Calculated properties

compound & symmetry & system & observed & functional & result \\
\hline
InGaScSb3 & I4mm & - & - & r²SCAN & lattice constant a 4.028 Å; lattice constant c 20.05 Å \\
MoSi & P213 & Si-site Ga, x_Ga = 25% & - & r²SCAN & lattice constant a 4.898 Å; mean distance from the doped site to its 13 nearest neighbours 2.821 Å; change in volume per atom 2.303 % \\
MoTiS3Te & P3m1 & - & - & PBE+D3(BJ) & lattice constant a 3.252 Å; lattice constant c 12.59 Å \\
Au2PbP2 & Cmcm & Pb-site Al, x_Al = 25% & - & GGA-PBE & lattice constant a 3.277 Å; lattice constant b 11.46 Å; lattice constant c 11.38 Å; mean distance from the doped site to its 9 nearest neighbours 3.154 Å; change in volume per atom -1.396 % \\
In2GaP3 & I-4m2 & biaxially strained by -1% in the ordered crystal's own (001) plane & - & GGA-PBEsol & lattice constant a 4.005 Å; lattice constant c 17.44 Å \\
GaAlO3 & R-3 & Ga-site Zn, 1 of 8 replaced & - & GGA-PBEsol & lattice constant a 4.894 Å; lattice constant c 13.28 Å; mean distance from the doped site to its 6 nearest neighbours 2.071 Å; change in volume per atom 0.484 % \\
Ti3Mo5N8 & Pmm2 & H substituting for N (site 4 of 4), 6.25% H & - & r²SCAN & lattice constant a 2.873 Å; lattice constant b 11.16 Å; lattice constant c 4.937 Å; mean distance from the doped site to its 6 nearest neighbours 2.216 Å; change in volume per atom 0.155 % \\
BAs & I-4m2 & C substituting for B, under -0.8% of biaxial strain in the (001) plane, 6.25% C & - & GGA-PBE & lattice constant a 3.381 Å; lattice constant c 4.823 Å; mean distance from the doped site to its 4 nearest neighbours 2.074 Å; change in volume per atom -0.220 % \\
TaMo3N4 & P-6m2 & Ta-site Ti, 1 of 4 replaced & - & GGA-PBEsol & lattice constant a 2.849 Å; lattice constant c 11.33 Å; mean distance from the doped site to its 6 nearest neighbours 2.156 Å; change in volume per atom -0.821 % \\
Mo5Ge3 & I4/mcm & Ge-site As (next to 2 Ge and 8 Mo), x_As = 16.7% & - & GGA-PBE & lattice constant a 9.872 Å; lattice constant c 5.010 Å; mean distance from the doped site to its 10 nearest neighbours 2.654 Å; change in volume per atom 0.075 % \\
Mn3Co3Sn2 & Amm2 & Mn-site Ti (site 1 of 2), x_Ti = 16.7% & - & GGA-PBE & lattice constant a 4.354 Å; lattice constant b 5.672 Å; lattice constant c 9.196 Å; mean distance from the doped site to its 12 nearest neighbours 2.745 Å; change in volume per atom 2.559 % \\
Cu4OSe & P-43m & - & - & GGA-PBEsol & lattice constant a 4.666 Å; density 5.707 g/cm³; mean distance to the nearest neighbour 1.891 Å; shortest distance between two atoms 1.827 Å \\
HfTiNbN3 & C2 & N-site As (site 2 of 3), 1 of 15 replaced & - & GGA-PBEsol & lattice constant a 5.449 Å; lattice constant b 9.398 Å; lattice constant c 3.151 Å; mean distance from the doped site to its 6 nearest neighbours 2.445 Å; change in volume per atom 4.684 % \\
TiNbAlC & P-6m2 & Al-site Si (next to 6 Al and 6 Nb), 1 of 8 replaced & - & r²SCAN & lattice constant a 3.067 Å; lattice constant c 13.79 Å; mean distance from the doped site to its 12 nearest neighbours 2.941 Å; change in volume per atom -0.825 % \\
Li2AgAl & F-43m & - & a = 6.35 Å (diffraction) & r²SCAN & lattice constant a 6.252 Å \\
ScLuO3 & - & (001) thin film, around 12 Å in thickness, indices relative to the ordered structure's axes & - & GGA-PBE & lattice constant a 3.274 Å; lattice constant b 12.82 Å; mean distance to the nearest neighbour 2.099 Å; height between the outermost atoms 10.39 Å \\
WMoSe4 & P-6m2 & Se-site P (next to 3 W), 1 of 16 replaced & - & r2SCAN+D3(BJ) & lattice constant a 3.306 Å; lattice constant c 12.84 Å; mean distance from the doped site to its 3 nearest neighbours 2.399 Å; change in volume per atom -1.226 % \\
In6As5Sb & Pm & - & - & GGA-PBE & lattice constant a 7.670 Å; lattice constant b 4.429 Å; lattice constant c 10.85 Å; β of the conventional cell 90.06 ° \\
GeSi2 & P3m1 & Si-site As (next to 4 Si), 1 of 16 replaced & - & GGA-PBEsol & lattice constant a 3.909 Å; lattice constant c 9.466 Å; mean distance from the doped site to its 4 nearest neighbours 2.442 Å; change in volume per atom 0.168 % \\
In2CS & P3m1 & In-site Ti (4-fold site), (0001) biaxial strain ε∥ = +1% (ordered-cell indexing), 1 of 18 sublattice sites & - & GGA-PBEsol & lattice constant a 3.828 Å; lattice constant c 6.533 Å; mean distance from the doped site to its nearest neighbour 1.927 Å; change in volume per atom -0.829 % \\
Ga3NAs2 & Imm2 & - & - & GGA-PBEsol & lattice constant a 3.727 Å; lattice constant b 11.26 Å; lattice constant c 5.219 Å; density 5.657 g/cm³; mean distance to the nearest neighbour 2.131 Å; shortest distance between two atoms 1.953 Å \\
titanium orthosilicate & C2 & O-site N (site 1 of 2), 4.17% N doping, in-plane biaxial strain of +0.5%, (110) orientation (pseudocubic {100}) & - & GGA-PBE & lattice constant a 7.909 Å; lattice constant b 7.991 Å; lattice constant c 5.619 Å; mean distance from the doped site to its 2 nearest neighbours 1.796 Å; change in volume per atom 0.226 % \\
WSBr & F-43m & Br-site Te, x_Te = 12.5% & - & GGA-PBE & lattice constant a 10.11 Å; mean distance from the doped site to its 3 nearest neighbours 2.817 Å; change in volume per atom 1.338 % \\
In2Bi & P-6m2 & - & - & GGA-PBEsol & lattice constant a 5.473 Å; lattice constant c 3.214 Å \\
zirconium ditelluride & P-3m1 & Te-site Br, 25% Br doping, -0.75% biaxial strain in the (0001) plane & - & PBE+D3(BJ) & lattice constant a 3.846 Å; lattice constant c 6.615 Å; mean distance from the doped site to its 3 nearest neighbours 2.809 Å; change in volume per atom 0.757 % \\
SnGe2SeTe2 & P3m1 & - & - & GGA-PBEsol & lattice constant a 4.173 Å; lattice constant c 10.45 Å; density 6.304 g/cm³; mean distance to the nearest neighbour 2.841 Å; shortest distance between two atoms 2.838 Å \\
MoSiC2 & P3m1 & Mo-site Nb, x_Nb = 11.1% & - & r²SCAN & lattice constant a 3.121 Å; lattice constant c 5.541 Å; mean distance from the doped site to its 4 nearest neighbours 2.108 Å; change in volume per atom 0.600 % \\
HfTi4S3Se7 & P3m1 & S-site P (site 3 of 3), x_P = 11.1% & - & r2SCAN+D3(BJ) & lattice constant a 3.548 Å; lattice constant c 29.49 Å; mean distance from the doped site to its 3 nearest neighbours 2.418 Å; change in volume per atom -0.997 % \\
Zn2SSe & P3m1 & Zn-site Li (next to 3 S and 1 Se), x_Li = 5.56% & - & GGA-PBE & lattice constant a 3.929 Å; lattice constant c 6.510 Å; mean distance from the doped site to its 4 nearest neighbours 2.448 Å; change in volume per atom -0.097 % \\
iron(II) chromite & Fd-3m & - & a = 8.37 Å (H1_1 (spinel type), diffraction) & GGA-PBEsol & lattice constant a 8.270 Å \\
Hf3S2Se2Te2 & - & Te-site P in a sheet, 1 of 6 replaced & - & r²SCAN & lattice constant a 3.730 Å; lattice constant b 19.63 Å; height between the outermost atoms 3.843 Å; mean distance from the doped site to its 3 nearest neighbours 2.507 Å; change in area per atom -1.683 % \\
MgZn3O4 & P3m1 & - & - & GGA-PBEsol & lattice constant a 3.251 Å; lattice constant c 20.73 Å \\